Simulation summary

optB86b-vdW gives rhombohedral LaFeO3 (↑↓↑↓ spin stacking of (0001) planes) a magnetic moment per atom of 0.00 μB per atom. Measurements on LaFeO3 (orthorhombic perovskite, Pnma) find a saturation moment per atom of 0.0088 μB (single crystal, in a saturating field, weak ferromagnetic moment of canted antiferromagnet, bulk).
r2SCAN gives the silver copper chromium oxide AgCuCr2O4 (space group C2/m) a magnetic moment per atom of 0.75 μB per atom.
r2SCAN gives the magnesium chromium sulfide MgCr4S8 (space group R3m) a magnetic moment per atom of 0.77 μB per atom.
LDA gives the manganese zinc telluride Mn2ZnTe3 (space group P-3m1) (-0.5% strain applied along the [0001] axis) a magnetic moment per atom of 1.23 μB per atom.
PBE gives NiAs-type FeS (cell parameters taken from FeSe) a magnetic moment per atom of 1.49 μB per atom.
PBE gives Fe4Co3Ni intermetallic (space group Pmm2) (+1% biaxial strain parallel to (010)) a magnetic moment per atom of 1.95 μB per atom.
LDA predicts that CoAg (space group P-3m1) has a magnetic moment per atom of 0.82 μB per atom.
PBE predicts that Fe2Pt3Ni3 (space group Cmmm) (+3% uniaxial strain along [010], other dimensions held) has a magnetic moment per atom of 1.22 μB per atom.
r2SCAN predicts that L12 Pt3Mn has a magnetic moment per atom of 1.16 μB per atom. In the lab, it shows a net moment of 1.01 μB/atom (give or take 0.08, on a bulk sample).
WC predicts that V2MnFe (space group P4/mmm) has a magnetic moment per atom of 0.14 μB per atom.
PBE predicts that MnSe (space group P63/mmc) (remark: not the ground state) has a magnetic moment per atom of 2.13 μB per atom.
PBEsol predicts that Ca2Mn2N (space group P4/mmm) (-0.5% biaxial strain in the (001) plane) has a magnetic moment per atom of 0.00 μB per atom.
PBE predicts that RhCo2 intermetallic (space group P-3m1) has a magnetic moment per atom of 1.36 μB per atom.
LDA gives MnCl2 (space group P-3m1) (on the lattice of TiCl2) a magnetic moment per atom of 1.66 μB per atom.
vdW-DF2 gives the chromium iron chloride CrFeCl4 (space group Cm) (cell parameters taken from CrFeBr4) a magnetic moment per atom of 1.33 μB per atom.
PBE gives the strontium cadmium rhenium oxide Sr2CdReO6 (space group Fm-3m) a magnetic moment per atom of 0.10 μB per atom.
PBE predicts that hexagonal Gd2O3 (space group P-3m1) (-4.5% strain applied along the [1-100] axis) has a magnetic moment per atom of 2.80 μB per atom.
PBE predicts that YCoAl9 intermetallic (space group P63/mmc) has a magnetic moment per atom of 0.00 μB per atom.
HSE06 predicts that the cesium vanadium sulfide Cs4V2S5 (space group Cm) has a magnetic moment per atom of 0.36 μB per atom.
PBE gives MnRuCo2Pt2Ni2 (space group P4/mmm) a magnetic moment per atom of 1.12 μB per atom.
HSE06 predicts that the tungsten hafnium vanadium oxide WHf2VO8 (space group Pm) (cell parameters taken from WTi2VO8) has a magnetic moment per atom of 0.17 μB per atom.
PBEsol gives NiVN2Br2 (space group P-6m2) (cell parameters taken from FeVN2Br2) a magnetic moment per atom of 0.40 μB per atom.
PBEsol predicts that CoPtCuNi intermetallic (space group P4mm) (cell parameters taken from CoPtPdNi) has a magnetic moment per atom of 0.63 μB per atom.
PBE gives Fe2CoPt intermetallic (space group P2/m) (cell parameters taken from Fe2CoNi) a magnetic moment per atom of 1.84 μB per atom.